First-principles data

yttrium orthotantalate (YTaO$_{4}$) [P$\bar{4}$m2, No. 115] was studied in r²SCAN, where its formation energy equals -3.33 eV per atom. In the lab, YTaO4 (M' monoclinic, P2/c) shows a formation enthalpy of -2067 kJ/mol (powder, 298 K, oxide melt solution calorimetry with literature oxide enthalpies).